| crystal | space group | system | theory | remark | result | lab value |
|---|---|---|---|---|---|---|
| ordered W<sub>0.25</sub>Mo<sub>0.75</sub>N<sub>2</sub> | P-6m2, #187 | - | DFT-r2SCAN | - | formation energy from the elements -0.40 eV atom⁻¹ | - |
| CsCl-type rubidium bromide | Pm-3m, #221 | - | DFT-HSE06 | - | computed minimum vertical gap between the valence and conduction bands 5.57 eV | RbBr (Fm-3m): band gap 7.2 eV |
| SrCuFeO3 | Cmce | - | r2SCAN+U | - | mean atomic volume 15.1 Å³/atom | - |
| pyrochlore gadolinium ruthenate | - | double counting: following, bands: pbesol, kelvin: 600 | PBEsol+DMFT at 600 K | - | proportion of the DMFT states at the poorer bandgap edge belonging to one kind of magnetic ion 0.00 % | - |
| hafnium titanium arsenide (HfTi<sub>4</sub>As<sub>3</sub>) | Pnma, #62 | - | DFT-r2SCAN | - | formation energy from the elements -0.98 eV atom⁻¹ | - |
| intermetallic Ti<sub>4</sub>Co<sub>3</sub>Pd<sub>9</sub> | P-3m1, #164 | - | DFT-r2SCAN | - | formation energy from the elements -0.49 eV atom⁻¹ | - |
| ordered Ta<sub>0.5</sub>Nb<sub>0.5</sub>Sb | C2/m, #12 | - | r2SCAN+rVV10 | - | formation energy from the elements -0.29 eV atom⁻¹ | - |
| barium nickel iron nitride (BaNi<sub>2</sub>Fe<sub>2</sub>N<sub>4</sub>) | Cmmm, #65 | - | DFT-r2SCAN | - | total magnetic moment per atom 0.00 μB/atom | - |
| KBa3CrTiRu2O12 | Cmme, no. 67 | - | DFT-r2SCAN | - | shear modulus μ 111 GPa; elastic modulus 275 GPa | - |
| lanthanum rhodium antimonide (La<sub>3</sub>Rh<sub>2</sub>Sb<sub>3</sub>) | R-3m, #166 | - | the RPA on formation and cohesion (on r2SCAN's orbitals) | - | compound formation energy from RPA total energies -1.06 eV atom⁻¹ | - |
| Na<sub>2</sub>CdGeS<sub>4</sub> | Pmn2<sub>1</sub>, #31 | - | r2SCAN+rVV10 | - | mean atomic volume 24.7 Å³/atom | - |
| bismuth aluminum ruthenium telluride (BiAlRuTe<sub>5</sub>) | Pnma, #62 | - | r2SCAN+rVV10 | - | mean atomic volume 31.3 Å³/atom | - |
| Ga3TiS6 | P-31m | - | r2SCAN+rVV10 | - | formation energy from the elements -1.00 eV atom⁻¹ | - |
| GeV<sub>2</sub>O<sub>6</sub> | P4<sub>2</sub>/mnm, #136 | - | DFT-r2SCAN | - | total magnetic moment per atom 0.00 μB/atom | - |
| Mn4BiAs2 | P63/mmc | - | DFT-r2SCAN | - | shear modulus μ 25 GPa; elastic modulus 66 GPa | - |
| Tl<sub>4</sub>O(CO<sub>3</sub>) | Pc, #7 | - | r2SCAN+rVV10 | - | formation energy from the elements -1.04 eV atom⁻¹ | - |
| RuNb2O6 | P21 | - | DFT-r2SCAN | - | total magnetic moment per atom 0.00 μB/atom | - |
| thulium osmium telluride (Tm<sub>5</sub>OsTe<sub>4</sub>) | I4/mmm, #139 | - | r2SCAN+rVV10 | 4f moments left out; the magnetic order is undecided | highest magnetic moment on any atom 0.14 Bohr magnetons; magnetisation μ<sub>0M</sub> 0.01 T; absolute spin polarisation at the Fermi level 1 %; E(lowest non-FM order) − E(FM) 0.2 meV per magnetic atom | - |
| zincblende chromium(II) telluride | - | - | DFT-r2SCAN | - | bulk modulus B<sub>0</sub> 47 GPa | CrTe (P63/mmc): bulk modulus 45.2 GPa |
| HfTc2O6 | C2/m | - | DFT-r2SCAN | - | highest magnetic moment on any atom 1.28 Bohr magnetons; magnetisation μ<sub>0M</sub> 0.00 T | - |
| Co2B | P6222 | - | DFT-r2SCAN | - | highest magnetic moment on any atom 1.47 Bohr magnetons; magnetisation μ<sub>0M</sub> 1.23 T; absolute spin polarisation at the Fermi level 72 %; E(lowest non-FM order) − E(FM) 65 meV per magnetic atom | Co2B (Al2Cu type, I4/mcm): saturation moment per atom 0.507 μB (bulk magnetic measurements); Co2B (tetragonal I4/mcm): ordered moment 0.76 μB (for Co, magnetization) |
| Tl2BaGeTe4 | I-42m | (110) surface plane | DFT-r2SCAN | may be polar | surface energy 0.35 J m-2 | - |
| Ni3CoO4 | R-3m | (01-18) surface | DFT-r2SCAN | - | valence band maximum below the vacuum level 3.90 eV | - |
| cesium rubidium aluminum silicide (CsRb<sub>2</sub>Al<sub>3</sub>Si<sub>14</sub>) | R-3, #148 | - | LAK | - | formation energy from the elements -0.04 eV atom⁻¹ | - |